Computed values

According to DFT-r2SCAN, Ni incorporated on the Pd sublattice in MgPt₅Pd₂ [#12] (1 in every 8 substituted) has a ΔE_sub of 0.30 eV.
According to DFT-PBEsol, a neutral Ba vacancy in BaCaMg [#107] (27-atom simulation cell) has an electronic density of states near the Fermi level (within about 0.4 eV) of 1.109 states/eV per atom.
According to MACE-MPA-0+D3(BJ) (machine-learned potential), a neutral O interstitial in lithium carbonate [#193] (36-atom simulation cell, with respect to the elemental phases) has a ΔE_f of 2.74 eV.
According to DFT-r2SCAN, La incorporated on the Sr sublattice (16-fold site) in Sr₂Pd₅P₂ [#123] (1 in every 8 substituted) has a ΔE_sub of -0.95 eV.
According to DFT-r2SCAN, a MoMn₂Al(110) slab [#225] (slab thickness = 6.2 Å) (remark: doubtful) has a mean nearest-neighbour distance of 2.607 Å, a film thickness measured between the outermost atomic centers of 4.464 Å and a minimum atomic pair distance r_min of 2.536 Å.
According to optB88-vdW, La incorporated on the Y sublattice in YAl₆ [#125] (1 in every 4 substituted) (remark: doubtful: it includes the strain energy of another functional's geometry) has a ΔE_sub of -0.18 eV.
At the DFT-r2SCAN level, a Cs₂Pb₂STe₂(010) slab [#12] (slab thickness = 7.9 Å) shows an E_vac − E_CBM of 2.24 eV.
At the DFT-PBEsol level, Ga4N2PAs [Cm] shows an electronic density of states near the Fermi level (within about 0.4 eV) of 0.104 states/eV per atom.
At the DFT-r2SCAN level, InCr₃VTe₈ [#160] shows an electronic density of states near the Fermi level (within about 0.4 eV) of 0.314 states/eV per atom, a spin polarization near E_F of 74.79 % and a largest on-site spin moment of 3.257 Bohr magnetons.
According to DFT-r2SCAN, Co₃Pt₅ [#65] has a cell length a of 7.614 Å, a lattice parameter b of 7.710 Å and a lattice parameter c of 3.818 Å.
At the DFT-r2SCAN level, Ru3Pt2Ni [P3m1] shows a frequency of the lowest Γ-point optical mode (negative values denote imaginary frequencies) of 58.76 cm^-1.
At the MACE-MPA-0 (machine-learned potential) level, wurtzite mercury sulfide shows an atomic volume of 27.2 Å³ per atom. Measurements on HgS (F-43m) find a volume of 25.05 Å³/atom (diffraction).
According to PET-OMat-S (machine-learned potential), ScTi₂Ga₄ [#139] has a formation energy from the elements of -0.52 eV per atom.
According to DFT-PBEsol, Ce substituting for Sr in cubic SrTiO3 [Pm-3m] (12.5% Ce) (remark: doubtful: the moment doesn't fit the electron count, so bands are partly filled on this k-mesh) has a net spin magnetisation per cell of 0.752 Bohr magnetons and a largest on-site spin moment of 0.828 Bohr magnetons.
At the DFT-HSE06 level, Ta₃W₂C₅ [#71] shows a computed bandgap energy of 0.00 eV.
At the DFT-PBEsol level, a neutral Sr vacancy in Sr₃Rh₂Cu [#167] (24-atom simulation cell) shows an electronic density of states near the Fermi level (within about 0.4 eV) of 0.598 states/eV per atom.
According to DFT (LDA), Cu₃AgAu₄O₈ [#6] (remark: doubtful: it includes the strain energy of another functional's geometry) has an enthalpy of mixing ΔH_mix from the P21/m end members AgAuO₂ and CuAuO₂ of 20.04 meV atom⁻¹.
At the HISS level, Au substituting for Pt (4-fold site) in Y2Pt3ZnGa4 [C222] (1 in 9) shows an electronic density of states near the Fermi level (within about 0.4 eV) of 0.387 states/eV per atom.
At the r2SCAN+rVV10 level, La₂FeSnO₆ [#148] (remark: not the ground state) shows a net spin moment of 0.40 μ_B/atom.
At the DFT-PBEsol level, a BeZnS₂(010) slab [#26] (slab thickness = 6.3 Å) shows an E_vac − E_CBM of 2.96 eV.
According to TASK, a thallium(I) chloride(001) slab [#225] (slab thickness = 9.5 Å) has an ionization potential (IP) of 5.92 eV.
At the HISS level, the (10-10) surface of EuCdSn [P63mc] (8.5 Å film) (remark: doubtful: it includes the strain energy of another functional's geometry) shows a specific surface energy of 1.14 J m⁻².
At the DFT-PBEsol level, the (100) surface of Hf2Nb3C2N3 [C2/m] (9.2 Å film) shows an electronic density of states near the Fermi level (within about 0.2 eV) of 0.541 states/eV per atom.
At the DFT-PBEsol level, a neutral Ru-on-Al antisite defect (site 3 of 6) in WRuCu₂Al₆ [#38] (30-atom simulation cell, with respect to the elemental phases) shows a ΔE_f of -0.55 eV.
At the DFT-HSE06 level, vanadium incorporated on the Nb sublattice (12-fold site) in Be₂Nb₃ [#127] (1 in every 18 substituted) (remark: doubtful: it includes the strain energy of another functional's geometry) shows a ΔE_sub of 0.27 eV.
According to DFT-r2SCAN, Sn substituting for Si in V6RhSi [Pm-3] (1 in 4) has a cell length a of 4.745 Å, an average distance from the dopant site to its 12 nearest neighbors of 2.749 Å and a change in cell volume per atom of 2.049 %.
According to DFT (LDA), Pt incorporated on the Ir sublattice in Sc₄IrBi₂ [#15] (1 in every 4 substituted) (remark: doubtful: it includes the strain energy of another functional's geometry) has a ΔE_sub of -0.43 eV.
At the PBEsol+SOC level, a Hf₂CrN₃(001) slab [#71] (slab thickness = 9.2 Å) shows an electronic density of states near the Fermi level (within about 0.2 eV) of 0.351 states/eV per atom, a largest on-site spin moment of 2.535 Bohr magnetons and a maximum absolute local orbital moment of 0.014 Bohr magnetons.
At the DFT-r2SCAN level, a LiMgH₃(112̄0) slab [#148] (slab thickness = 5.0 Å) shows an ionization potential (IP) of 5.17 eV.
At the r2SCAN+SOC level, zirconium monogermanide [#63] shows an electronic density of states near the Fermi level (within about 0.2 eV) of 0.332 states/eV per atom and a mean magnitude of the group velocity on the Fermi surface of 4.001 10⁵ m/s.
At the mBEEF level, VMo₂C₂ [#166] shows an electronic density of states near the Fermi level (within about 0.2 eV) of 0.525 states/eV per atom.
At the DFT-HSE06 level, a slab model of the (101̄1) surface of MgAg₃Ga₃ (~13 Å thick, indexed on the ordered crystal's axes, outermost Ag replaced by Cu) (remark: doubtful) shows an electronic density of states near the Fermi level (within about 0.2 eV) of 0.241 states/eV per atom.